DFT results

formula & space group & system & theory & result & experiment \\
\hline
CaBi2O6 & P-31m & -1% isotropic strain within the (10-10) plane & PBEsol & electron band mass 0.33 m0 & - \\
Co4PdPt & Cm & - & HSE06 & calculated band gap E_g 0.0 eV & - \\
URh2Si2 & Fmmm & +0.75% biaxial strain in the (110) plane & PBEsol & longest Si bond length in the first coordination shell 2.399 Å; lattice strain perpendicular to the (110) planes -0.350 % & - \\
C2H10N2O5 & P21212 & - & HSE06+D3(BJ) & electron band mass 1.68 m0 & - \\
CTe2 & Pbcn & - & HSE12s & calculated lowest direct band-gap energy E_dir 1.510 eV; harmonic average of the effective mass of holes over crystal directions 0.478 m0 & - \\
UCoGa5 & P4/mmm & - & BEEF-vdW & atomic volume 17 Å3/atom & volume 17.24 Å³/atom (diffraction) \\
YSc2SiC & P4/mmm & - & RPA@r2SCAN & ΔH_f -0.7 eV/atom & - \\
Pb4Zr3O10 & I4/mmm & - & r2SCAN & electron band mass 0.42 m0 & - \\
ZrZn2 & Fd-3m & using the ZrCo2 cell parameters & MS2 & mean density of states in a window of roughly ±0.2 eV centred on E_F 1.015 states/eV per atom & - \\
SrCaTe4 & P4/nbm & +1.6% uniaxial strain along [110] & HSE06 & a-axis lattice constant 6.997 Å; unit-cell parameter c 8.202 Å; density ρ 5.278 g/cm³; avg. NN distance r_NN 2.978 Å; shortest Ca–X distance (X in the first shell) 3.326 Å; longest Ca bond length in the first coordination shell 3.347 Å & - \\
Cu2ZnSiS4 & Pc & -3% isotropic strain within the (001) plane & PBEsol & calculated band gap E_g 1.7 eV & unstrained Cu2ZnSiS4 (orthorhombic wurtz-stannite, Pmn21): optical gap 3.25 eV (optical band edge) \\
Ca2Co2SiN & Immm & - & PBEsol & mean density of states in a window of roughly ±0.2 eV centred on E_F 0.527 states/eV per atom & - \\
PdSnTeSe3 & P21 & -2% axial strain in the [010] direction & LDA & calculated band gap E_g 0.2 eV & - \\
Nb2AuC & P63/mmc & +3% isotropic strain within the (11-20) plane & MACE-MPA-0 (machine-learned potential) & strain energy 20.39 meV per atom; average in-plane stress (σ_xx + σ_yy)/2 (tensile > 0) 6.810 GPa & - \\
Ag2HgGeS2Se2 & Fmm2 & - & GW (G₀W₀@r2SCAN) & calculated band gap E_g 0.7 eV & - \\
Pb3GeS2Se2 & Cmmm & - & rSCAN & calculated band gap E_g 0.3 eV & - \\